Al3Ag7 (space group P-1), substitutional Pb impurity at the Al site (PbAl) (next to 12 Ag), 1 out of 9 by r²SCAN+SOC → electronic DOS in a window of about ±0.4 eV centered on the Fermi energy 0.259 states/eV per atom
TaB (space group Cmcm) by PET-OMat-S (machine-learned potential) → mean atomic volume 11 Å³/atom [measured: volume = 11.21 Å³/atom (diffraction)]
Zr4AsSe3S2 (space group C2/m) by LDA (remark: doubtful: it includes the strain energy of another functional's geometry) → E_f -1.5 eV/atom
Mo4S7Te (space group Cm), neutral S vacancy (site 6 of 7), 24-atom cell, from the pure elements by HSE06+D3(BJ) (remark: doubtful: it includes the strain energy of another functional's geometry) → formation energy 3.7 eV
LaAgGa2Al (space group I-4m2), (100) surface, 6.4 Å film by PBEsol → work function φ 3.8 eV
SrCaNH (space group Imma) by vdW-DF3-opt2 → mean atomic volume 18 Å³/atom
Pt3Si (space group C2/m), Au substituting for Si, 1 in 8 by r²SCAN → electronic DOS in a window of about ±0.4 eV centered on the Fermi energy 0.451 states/eV per atom
IrRhNi2 (space group P4mm), Al substituting for Ni (next to 4 Ir and 8 Ni), 1 in 16 by r²SCAN (remark: doubtful) → substitutional energy -1.8 eV
Cu3Ag3Co2 (space group R-3m) by PET-OMat-S (machine-learned potential) → GH 38.98 GPa, E_VRH 105.9 GPa, second-order elastic constant C11 200.1 GPa, second-order elastic constant C12 106.5 GPa, second-order elastic constant C13 80.14 GPa, second-order elastic constant C33 193.2 GPa
In2PdRhLa (space group P4/nmm) by PBEsol → lowest zone-centre optic mode frequency (negative when imaginary) 27.00 cm-1
ordered Ta0.5Nb0.5Pd3 (space group P-6m2) by LAK → electronic DOS in a window of about ±0.4 eV centered on the Fermi energy 0.507 states/eV per atom, E_mix (ref. NbPd3 and TaPd3, both P63/mmc) -1.301 meV atom⁻¹
TiPd2In (space group P63/mmc), (10-10) surface, 3.8 Å film by PBEsol → theoretical energy gap 0.0 eV
CuPdBaSb2 (space group P4/nmm) by PBEsol → K0 77 GPa
InZr4Sc (space group C2/m) by LDA → electronic DOS in a window of about ±0.4 eV centered on the Fermi energy 1.186 states/eV per atom
BiRhBaO6 (space group P312), neutral Rh self-interstitial (Rh_{i}), 27 atoms/cell by HSE06 (remark: doubtful) → theoretical largest energy gap near the Fermi level 0.958 eV
EuHgPb (space group P63mc), (10-10) surface, 12.9 Å film by HSEsol (remark: doubtful) → electronic DOS in a window of about ±0.2 eV centered on the Fermi energy 0.302 states/eV per atom
InGa3BP5 (space group R3m) by HSE06 → theoretical Eg (direct) 0.862 eV
LuYO3 (space group R-3), (0001) face, slab thickness = 19.8 Å by HSE06 → ionization potential 4.3 eV
MnPt2Al, (110) film, about 12 Å thick, with Zn for the outermost Al by r²SCAN → net magnetization 1.1 μ_B/atom
PuIr2 (space group Fd-3m), Hf substituting for Pu, 1 in 8 by optPBE-vdW (remark: doubtful: it includes the strain energy of another functional's geometry) → substitutional energy 0.4 eV
Sn5AuP4 (space group I4/mmm), (100) face, slab thickness = 7.8 Å by r²SCAN+SOC → theoretical energy gap 0.0 eV
NaCl-type CeSb, (001) face, slab thickness = 6.3 Å by PBEsol → electronic DOS in a window of about ±0.2 eV centered on the Fermi energy 4.322 states/eV per atom, spin polarisation in the vicinity of the Fermi level 93.44 %, maximum spin magnetic moment on a single atom 0.859 Bohr magnetons
Cu2GeS3 (space group Imm2), In substituting for Ge, 1 in 5 by PBEsol → electronic DOS in a window of about ±0.4 eV centered on the Fermi energy 0.236 states/eV per atom
Mn2LuGe2 (space group I4/mmm) by PBEsol → net magnetization 0.8 μ_B/atom
SnPtS4 (space group P3m1), neutral Sn interstitial, 24-atom cell by rev-vdW-DF2 → theoretical largest energy gap near the Fermi level 0.235 eV, theoretical E_LUMO − E_HOMO 0.000 eV
Ni2NbTiSi4 (space group P4mm) by OFR2 → electronic DOS in a window of about ±0.4 eV centered on the Fermi energy 0.644 states/eV per atom
Ag2Mg6Ba (space group P4/mmm), substitutional In impurity at the Mg site (InMg) (site 2 of 3), 8.33% In substitution by r²SCAN → mean dopant–neighbour distance over the 12 closest atoms 3.195 Å, ΔV_atom/V_atom -0.076 %
Ga2In4As3Sb3 (space group Pm), neutral Sb antisite on the As site (SbAs) (site 3 of 3), pure-element reservoirs, 24-atom supercell by PBEsol → formation energy 0.2 eV
OsCuSr2O6 (space group I4/m), (100) face, slab thickness = 5.3 Å by HISS → theoretical energy gap 1.9 eV
Bi2CdSr2 (space group Cmc21) by PBEsol → mean atomic volume 34 Å³/atom
Ga2Au2HfLa (space group P-6m2), (11-20) face, slab thickness = 8.9 Å by HSE06 → work function φ 4.3 eV
GaLa2Si3 (space group Fmmm), substitutional K impurity at the La site (KLa) (next to 4 Ga and 8 Si), 25% K substitution by r²SCAN+SOC → electronic DOS in a window of about ±0.4 eV centered on the Fermi energy 0.479 states/eV per atom